DFT results

Within DFT-PBEsol, BaTeF₆ (#43) (under uniaxial strain of -1% in the [010] direction) is found to have a volume of 15.8 Å³/atom. Measurements on unstrained BaTeF6 (Fdd2) find a volume of 16.11 Å³/atom (diffraction).
Within DFT-PBE, Mg3As2 (Pn-3m) is found to have a volume of 24.4 Å³/atom. Measurements on it find a volume of 22.70 Å³/atom (diffraction).
LuVAs₂Cl₂ (#6) was studied in PBE+D3(BJ), where its volume equals 22.9 Å³/atom.
Within DFT-PBE, theta-CuGa₂ (under uniaxial strain of +1% in the [110] direction) is found to have a volume of 16.1 Å³/atom. As measured, unstrained CuGa2 (P4/mmm) has a volume of 15.59 Å³/atom (diffraction).
Within EAM (force field), B11 TiCu is found to have a volume of 14.8 Å³/atom. When it is measured, the volume is 14.22 Å³/atom (diffraction).
In₂Al₃As₅ (#160) was studied in r²SCAN+D3(BJ), where its volume equals 24.7 Å³/atom.
Within PET-OMat-S+D3(BJ) (machine-learned potential), diindium trisulfide (#166) (under uniaxial strain of +1% in the [11̄00] direction) is found to have a volume of 22.2 Å³/atom. As measured, unstrained In2S3 (R-3c) has a volume of 21.83 Å³/atom (diffraction).
Within DFT (LDA), Cs₂PbZnBr₆ (#25) is found to have a volume of 33.6 Å³/atom.
Within DFT-PBE, Au2Ge2Se5 (P-3m1) is found to have a volume of 21.6 Å³/atom.
CdHgTe₂ (#187) (external pressure of 2 GPa) was studied in revTPSS, where its volume equals 32.7 Å³/atom.
strontium titanium trioxide (#38) (under uniaxial strain of +1.5% in the [001] direction) was studied in DFT (LDA), where its volume equals 11.6 Å³/atom. As measured, unstrained SrTiO3 (Pm-3m) has a volume of 11.85 Å³/atom (diffraction).
AuSbSe₂ (#156) was studied in PET-OMAD-S (machine-learned potential), where its volume equals 28.9 Å³/atom.
Within r²SCAN+D3(BJ), LiF (F-43m) is found to have a volume of 9.9 Å³/atom. Experimentally, LiF (Fm-3m) has a volume of 8.17 Å³/atom (diffraction).
Heusler Co₂FeSi was studied in SevenNet-l3i5 (machine-learned potential), where its volume equals 11.1 Å³/atom.
Within MACE-MPA-0 (machine-learned potential), Cu₃In₂GaO₆ (#12) is found to have a volume of 13.4 Å³/atom.
Mg₃PAs (#25) (ε_biax = +3% in the (010) plane) was studied in WC, where its volume equals 23.8 Å³/atom.